Computed values

CuZnSn₂O₆ (R3, rhombohedral) | DFT (PBEsol) (remark: without LO-TO splitting) | highest-frequency Γ mode without LO–TO splitting: 586 cm-1
KMnSe₂ (I4̄m2, tetragonal) | PET-OMat-S (machine-learned potential) (remark: without LO-TO splitting) | highest-frequency Γ mode without LO–TO splitting: 245 cm-1
BaZnOSe (P3m1), on the lattice of BaZnOTe | DFT (PBEsol) (remark: without LO-TO splitting) | highest-frequency Γ mode without LO–TO splitting: 491 cm-1
RuPd2NiGe2 (P-4m2) | HSE06 hybrid DFT (remark: without LO-TO splitting) | highest-frequency Γ mode without LO–TO splitting: 285 cm-1
Na₂TlPSe₄ (I4̄2m, tetragonal), P = 2 GPa | DFT (PBEsol) (remark: without LO-TO splitting) | highest-frequency Γ mode without LO–TO splitting: 417 cm-1
CdZn₃Se₂Te₂ (Cm, monoclinic), biaxially strained by +3.6% in the (001) plane, cell otherwise fixed | HSE06 hybrid DFT (remark: without LO-TO splitting) | highest-frequency Γ mode without LO–TO splitting: 181 cm-1
AuIn₃As₂Te₂ (P4̄m2, tetragonal), shear strain of +4.5% between the [110] and [001] directions | DFT (PBEsol) (remark: without LO-TO splitting) | highest-frequency Γ mode without LO–TO splitting: 206 cm-1
α-PbO2-type germanium dioxide | DFT (PBEsol) (remark: without LO-TO splitting) | highest-frequency Γ mode without LO–TO splitting: 784 cm-1; vs expt.: GeO2 (rutile, P42/mnm): highest zone-centre phonon = 870 cm⁻¹ (single crystal, nonpolarized backscattering Raman)
CdZnSi2SbP3 (P1), at 2 GPa | DFT (PBEsol) (remark: without LO-TO splitting) | highest-frequency Γ mode without LO–TO splitting: 484 cm-1
GaSbSSe₃ (P1, triclinic) | DFT (PBEsol) (remark: without LO-TO splitting) | highest-frequency Γ mode without LO–TO splitting: 338 cm-1
Li3LaAs2 (P-3m1) | optB88-vdW (remark: without LO-TO splitting) | highest-frequency Γ mode without LO–TO splitting: 418 cm-1
ordered Cd₀.₂₅Zn₀.₇₅O (R3m, rhombohedral), -2.4% (112̄0) biaxial strain | r2SCAN meta-GGA (remark: without LO-TO splitting) | highest-frequency Γ mode without LO–TO splitting: 598 cm-1
TaB (tantalum monoboride) (Cmcm, orthorhombic), -0.8% (001) biaxial strain | r2SCAN meta-GGA (remark: without LO-TO splitting) | highest-frequency Γ mode without LO–TO splitting: 605 cm-1
Zr₂N₂O (I4/mmm, tetragonal) | PET-MAD-S 1.6 (machine-learned potential) (remark: without LO-TO splitting) | highest-frequency Γ mode without LO–TO splitting: 729 cm-1
ordered Mg₀.₇₅Hg₀.₂₅O (P4/nmm, tetragonal) | DFT (PBEsol) (remark: without LO-TO splitting) | highest-frequency Γ mode without LO–TO splitting: 623 cm-1
KTaO3 (Pm-3m) | r2SCAN meta-GGA (remark: without LO-TO splitting) | highest-frequency Γ mode without LO–TO splitting: 531 cm-1; vs expt.: highest zone-centre phonon = 546 cm⁻¹ (single crystal, 300 K, hyper-Raman scattering)
NiGe₂ (nickel digermanide) (Pnnm, orthorhombic) | DFT (PBEsol) (remark: without LO-TO splitting) | highest-frequency Γ mode without LO–TO splitting: 279 cm-1
HfTiMoNi (P4mm, tetragonal) | HSE06 hybrid DFT (remark: without LO-TO splitting) | highest-frequency Γ mode without LO–TO splitting: 288 cm-1
AlCoRhNi (Pmmm, orthorhombic) | DFT (PBEsol) (remark: without LO-TO splitting) | highest-frequency Γ mode without LO–TO splitting: 343 cm-1
MnCoZn₄ (P4/mmm, tetragonal), -3% strain along [100], no Poisson relaxation | PET-OMat-S (machine-learned potential) (remark: without LO-TO splitting) | highest-frequency Γ mode without LO–TO splitting: 249 cm-1
FePtNi₁₀ (C2/m, monoclinic), under uniaxial strain of -0.8% in the [010] direction | DFT (PBEsol) (remark: without LO-TO splitting) | highest-frequency Γ mode without LO–TO splitting: 301 cm-1
Zr₅MoN₆ (P3̄m1, trigonal) | DFT (PBEsol) (remark: without LO-TO splitting) | highest-frequency Γ mode without LO–TO splitting: 537 cm-1
Ba₃Zr₂PbO₉ (P3̄m1, trigonal), -2.25% (0001) biaxial strain | DFT (PBEsol) (remark: without LO-TO splitting) | highest-frequency Γ mode without LO–TO splitting: 805 cm-1
CaNi₃Al₂ (P6/mmm, hexagonal) | PET-OMat-S (machine-learned potential) (remark: without LO-TO splitting) | highest-frequency Γ mode without LO–TO splitting: 380 cm-1
Cd2HgS2Te (I-4m2) | DFT (PBEsol) (remark: without LO-TO splitting) | highest-frequency Γ mode without LO–TO splitting: 260 cm-1
Li₂Tl₂STe₃ (C2, monoclinic), +0.5% (001) biaxial strain | DFT (PBEsol) (remark: without LO-TO splitting) | highest-frequency Γ mode without LO–TO splitting: 387 cm-1
WCu₂Al (P4mm, tetragonal) | DFT (PBEsol) (remark: without LO-TO splitting) | highest-frequency Γ mode without LO–TO splitting: 332 cm-1
VRh (P2/m, monoclinic) | HSE06 hybrid DFT (remark: without LO-TO splitting) | highest-frequency Γ mode without LO–TO splitting: 308 cm-1
Si₄C₃Ge (Pmm2, orthorhombic), -1% (001) biaxial strain | PET-MAD-S 1.6 (machine-learned potential) (remark: without LO-TO splitting) | highest-frequency Γ mode without LO–TO splitting: 796 cm-1
Ru7Co (Fm-3m) | DFT (PBEsol) (remark: without LO-TO splitting) | highest-frequency Γ mode without LO–TO splitting: 218 cm-1
ordered Hf₀.₇₅Ti₀.₂₅O₂ (C2/m, monoclinic) | DFT (PBEsol) (remark: without LO-TO splitting) | highest-frequency Γ mode without LO–TO splitting: 792 cm-1
CdHg₄Se₃Te₂ (Imm2, orthorhombic) | Stillinger-Weber (force field) (remark: without LO-TO splitting) | highest-frequency Γ mode without LO–TO splitting: 232 cm-1